## trigonal Cd2AsBr (P3m1), (11-20) face, d_slab = 8.9 Å
HSE06 hybrid DFT results
electron affinity: 3.97 eV

## SiO2, (0001) film, about 7 Å thick, with Se for the outermost O
PBEsol+D3(BJ) results
calculated band gap: 2.64 eV

## Cu2In2S3Se (C2)
GGA-PBEsol results
lattice constant a: 12.47 Å
lattice constant b: 5.552 Å
lattice constant c: 5.547 Å

## orthorhombic WMoSi4 (Cmme), (1 1 0) face, d_slab = 5.9 Å
GGA-PBEsol results
mean distance to the nearest neighbour: 2.424 Å
distance between the film's outermost nuclei: 5.362 Å
shortest distance between two atoms: 2.332 Å

## 1T-TiS2 (P-3m1)
GGA-PBEsol results
remark: doubtful
density of states within about 0.4 eV of the Fermi level: 0.213 states/eV per atom

## orthorhombic Ni2GeSi (Pmn21)
GGA-PBE results
formation energy: -0.40 eV per atom

## trigonal Zn2SSe (P3m1), (11-20) face, d_slab = 5.9 Å
GGA-PBE results
electron affinity: 3.65 eV

## lonsdaleite (C) (P63/mmc), (0001) surface, 12.5 Å film, hydrogen-capped
HSE06@PBE results
electron affinity: 0.68 eV

## CdGa2 (P-3m1), Si substituting for Ga, 1 in 18
vdW-DF results
remark: doubtful: it includes the strain energy of another functional's geometry
substitution energy: 0.91 eV

## monoclinic GeHfSiN4 (Pm)
GGA-PBEsol results
mean electron effective mass: 0.54 electron masses

## trigonal Zn3SeTe2 (P3m1), neutral Se_Te center (site 2 of 4), 36 atoms/cell
r2SCAN meta-GGA results
calculated widest gap near the Fermi level: 1.075 eV
calculated gap between filled and empty levels: 1.075 eV

## Al4Ga2Te3Se3, ultrathin sheet
PET-OMAD-S (machine-learned potential) results
highest zone-centre vibration of the computed cell: 425.2 cm⁻¹

## orthorhombic HfPtSi2 (Pmn21)
GGA-PBE results
volume: 15.7 Å³ per atom

## hexagonal AlI3O9 (P63)
r2SCAN meta-GGA results
remark: doubtful
formation energy: -0.92 eV per atom

## monoclinic Ge2SiN4 (P21/m), (0 1 0) face, d_slab = 7.5 Å
vdW-DF-C09 results
remark: doubtful: it includes the strain energy of another functional's geometry
surface energy: 2.50 J/m²

## CdHgTe2 (P3m1), (11-20) surface, 9.2 Å film
GGA-PBE results
electron affinity: 3.86 eV

## trigonal HfSSe (P-3m1), neutral Vac_S center, relative to the pure elements, supercell of 24 atoms
PET-OMat-S+D3(BJ) (machine-learned potential) results
formation energy: 4.14 eV

## D022 VAl3 (I4/mmm), (1 0 0) face, d_slab = 7.5 Å
DFT-LDA results
remark: doubtful: it includes the strain energy of another functional's geometry
surface energy: 2.16 J/m²

## NiCu2 (Immm)
GGA-PBEsol results
remark: doubtful
density of states within about 0.2 eV of the Fermi level: 0.567 states/eV per atom

## orthorhombic RhCuAl2 (Pmm2), neutral Rh_Al center (next to 6 Cu and 2 Rh), 24 atoms/cell
GGA-PBEsol results
mean outward shift of the defect site's first shell of neighbours: 0.105 Å
largest shift of a host atom: 0.216 Å

## orthorhombic Pt2GeSi (Pmc21), (0 1 0) face, d_slab = 12.2 Å
DFT-LDA results
remark: doubtful: it includes the strain energy of another functional's geometry
surface energy: 2.19 J/m²

## B2 MgAu (Pm-3m)
GGA-PBE results
volume: 18.0 Å³ per atom
experiment: volume = 17.48 Å³/atom (diffraction)

## tetragonal Hf3TiC2N2 (P4mm), (1 1 0) face, d_slab = 9.1 Å
GGA-PBE results
surface energy: 1.40 J/m²

## hcp Al, (10-10) face, d_slab = 14.8 Å
WC results
remark: doubtful: it includes the strain energy of another functional's geometry
surface energy: 0.93 J/m²
experiment: Al (Fm-3m): mean surface energy = 1.1 J/m² (300 K, approximate)